First-principles data

Formula; Symmetry; Case; measured; Method; Remark; Result
hexagonal Ti2Sn; P63/mmc; -; -; DFT-LDA; -; density of states within about 0.2 eV of the Fermi level 0.667 states/eV per atom
monoclinic Rh2Co; C2/m; -0.75% uniaxial strain along [010]; -; DFT (PBEsol); -; "longest distance from Rh to its first shell of neighbours 2.692 Å; mean transverse strain 0.211 %"
gamma′-Ni3Al; Pm-3m; -1.6% uniaxial strain along [111]; unstrained Ni3Al (Pm-3m): saturation moment per atom = 0.0563 μB (magnetization measurement); DFT (PBEsol); -; magnetic moment 0.17 μB/atom
orthorhombic NbSnS4; Pmmn; -; -; r2SCAN+D3(BJ); -; density of states within about 0.4 eV of the Fermi level 0.359 states/eV per atom
Fe5NiSi2; P-4m2; -; -; r2SCAN meta-GGA; -; formation energy -0.28 eV/atom
hexagonal LaHgPb; P63mc; -; -; OFR2; -; density of states within about 0.2 eV of the Fermi level 0.573 states/eV per atom
C10H4Br4N2; Cc; at 2 GPa; C10H4Br4N2 (Cc) at ambient pressure: volume = 15.21 Å³/atom (110 K, diffraction); r2SCAN+D3(BJ); -; volume 13.4 Å³/atom
tetragonal zinc phosphide; -; +2.4% uniaxial strain along [001]; -; r2SCAN meta-GGA; -; "hole mass (harmonic mean over directions) 0.235 m_e; energy relative to the unstrained cell 2.352 meV/atom; uniaxial stress, positive in tension 1.914 GPa"
tetragonal HgPbSe; P4/nmm; -; -; PET-OMat-S (machine-learned potential); -; volume 31.1 Å³/atom
tetragonal YMnNiP2; I-4m2; -; -; DFT-LDA; -; density of states within about 0.2 eV of the Fermi level 0.752 states/eV per atom
trigonal Cd3Mg5S4Se4; P3m1; -; -; r2SCAN0; -; theoretical band gap 3.30 eV
hexagonal Mg2Ga2O5; P63/mmc; -; -; SCAN; doubtful: it includes the strain energy of another functional's geometry; formation energy -2.45 eV/atom
monoclinic LiAsO2 (lithium metaarsenite); P21/m; -; -; PBE0; -; theoretical smallest direct gap 4.884 eV
monoclinic W2Nb2C3; C2/m; -; -; MACE-MPA-0 (machine-learned potential); -; volume 12.1 Å³/atom
trigonal ScZrTaO6; P-31c; on the lattice of ScTiTaO6; -; DD-r2SCANH; -; theoretical band gap 5.73 eV
FeTeBr; R3m; -; -; MGGAC; not the ground state; magnetic moment 1.19 μB/atom